Simulation summary

Compound, Space group, Case, Functional, Remark, Result, measured
VFeAs₂, "Pmc2₁, #26", -, DFT-PBEsol, -, net magnetic moment 0.28 μB/atom, -
C₁₀H₁₂N₂O₈S₂, "P1̄, #2", -, rVV10, doubtful, mean electron effective mass 4.98 m_e, -
calcium orthostannate, "Pbam, #55", +3% biaxial strain in the (010) plane, PET-MAD-S 1.6 (machine-learned potential), -, "energy relative to the unstrained cell 15.08 meV/atom; mean in-plane stress, positive in tension 5.935 GPa", -
Ge₂Si₃C₂, "R3m, #160", at 4.5 GPa, PET-OMat-S (machine-learned potential), -, volume 14.6 Å³/atom, -
carbon tetrabromide, "C2/c, #15", at 8 GPa, EV93, -, mean electron effective mass 1.44 m_e, -
TiCo₆Si₅, "Cmmm, #65", -, DFT-HSE06, -, formation energy -0.46 eV/atom, -
C₂₂H₁₂N₂O₂S, "P1̄, #2", at 4 GPa, HSE06+D3(BJ), -, calculated band gap 1.22 eV, -
Ag₂HfSe₃, "Cmc2₁, #36", -, DFT-r2SCAN, -, calculated smallest direct gap 1.088 eV, -
ilmenite-type MgGeO3, R-3, R-3 order with 25% unlike pairs, DFT-HSE06, -, lattice constant a 4.936 Å; lattice constant c 13.74 Å; density 4.981 g/cm³; mean distance to the nearest neighbour 1.891 Å, "MgGeO3 (R-3): a = 4.937, c = 13.741 Å (298 K, X-ray powder diffraction); MgGeO3 (ilmenite, R-3): density = 4.97 g/cm³"
CuAlF₆, "P3̄, #147", -, DFT-PBEsol, doubtful, lattice constant a 4.894 Å; lattice constant c 12.88 Å; density 3.813 g/cm³; mean distance to the nearest neighbour 1.848 Å; shortest distance from Cu to its first shell of neighbours 1.890 Å; longest distance from Cu to its first shell of neighbours 1.908 Å, -
TaWIrRh5, Amm2, -, DFT-r2SCAN, -, calculated band gap 0.00 eV, -
CsMnBr3, P63/mmc, -, BEEF-vdW, not the ground state; doubtful, hole mass (harmonic mean over directions) 1.473 m_e, -
Mn₂CoN, "P6̄m2, #187", -, SevenNet-0 (machine-learned potential), -, lowest optical phonon at the zone centre (negative if imaginary) 86.33 cm⁻¹, -
zirconium trisulfide, "P2₁/m, #11", -2.25% uniaxial strain along [001], r2SCAN+D3(BJ), -, calculated smallest direct gap 1.526 eV, "unstrained ZrS3 (ZrSe3 type, P21/m): smallest direct gap = 2.57 eV (single crystal, E perpendicular to b, optical absorption)"
HfGeSi₂O₈, "P3, #143", +0.8% biaxial strain in the (0001) plane, DFT-r2SCAN, -, mean electron effective mass 0.62 m_e, -
NbCo₃Ni₂, "P4/mmm, #123", -, MACE-MPA-0 (machine-learned potential), -, volume 12.2 Å³/atom, -
Mn₂CoS₂O₄, "Cm, #8", +1.6% uniaxial strain along [010], rev-vdW-DF2, -, density of states within about 0.2 eV of the Fermi level 0.394 states/eV per atom; spin polarisation near the Fermi level 73.05 %; largest spin moment on one atom 2.779 μB, -
Ru₄O₅, "Cmcm, #63", -, DFT-PBEsol, -, volume 10.3 Å³/atom, -
LaNiO₂, "R3̄m, #166", -, DFT-PBEsol, doubtful, density of states within about 0.2 eV of the Fermi level 1.115 states/eV per atom; spin polarisation near the Fermi level -100 %, -
Mn₄FeRu₃Ni₄In₄, "P4̄3m, #215", -, DFT-r2SCAN, -, density of states within about 0.4 eV of the Fermi level 0.673 states/eV per atom; spin polarisation near the Fermi level -5.61 %; largest spin moment on one atom 3.800 μB, -
RbBaCl3, R-3, -, DFT-HSE06, -, mean electron effective mass 0.47 m_e, -
lead(II) oxide, "Fm3̄m, #225", on the lattice of BaO, DFT-r2SCAN, -, bulk modulus 39 GPa, unstrained PbO (phase not stated): bulk modulus = 23.1 GPa
Be3Hg3SeTe5, P3m1, -1% uniaxial strain along [0001], PET-OMAD-S (machine-learned potential), -, "energy relative to the unstrained cell 0.697 meV/atom; uniaxial stress, positive in tension -0.866 GPa", -
Ga₃Al₃Sb₂PAs₃, "Cm, #8", "+3% uniaxial strain along [100], other dimensions held", optB88-vdW, -, mean electron effective mass 0.07 m_e, -